{"compound": "ordered Ge0.25Si0.75O2", "space_group": "Immm, orthorhombic", "method": "MACE-MPA-0 (machine-learned potential)", "average volume per atom [Å³/atom]": 8.5}
{"compound": "LaYCr2O6", "space_group": "R3, rhombohedral", "system": "pressure: 5 GPa", "method": "SevenNet-l3i5+D3(BJ) (machine-learned potential)", "average volume per atom [Å³/atom]": 11.4}
{"compound": "1T-TaS2", "space_group": "P-3m1", "method": "DFT (LDA)", "average volume per atom [Å³/atom]": 17.9, "experimental value": "TaS2 (Fmm2): volume = 35.06 Å³/atom (diffraction)"}
{"compound": "CaCu5-type LaCo5", "space_group": "P6/mmm, hexagonal", "method": "MACE-MPA-0 (machine-learned potential)", "average volume per atom [Å³/atom]": 14.6, "experimental value": "volume = 14.96 Å³/atom (diffraction)"}
{"compound": "β-Li2TiO3", "space_group": "C2/c", "system": "+1% biaxial strain in the (100) plane", "method": "DFT-PBE", "average volume per atom [Å³/atom]": 9.2, "experimental value": "unstrained Li2TiO3 (C2/c): volume = 8.86 Å³/atom (diffraction)"}
{"compound": "Ga2Al2Sb3As", "space_group": "R3m, rhombohedral", "system": "ε_biax = +0.5% in the (11-20) plane", "method": "CHGNet 0.3.0 (machine-learned potential)", "average volume per atom [Å³/atom]": 28.0}
{"compound": "ordered Hf0.5Ti0.5O2", "space_group": "I4_1md, tetragonal", "system": "ε_biax = +0.75% in the (001) plane", "method": "DFT (LDA)", "average volume per atom [Å³/atom]": 11.2}
{"compound": "TaMo7", "space_group": "C2/m", "system": "at 4 GPa", "method": "EAM (force field)", "average volume per atom [Å³/atom]": 15.6}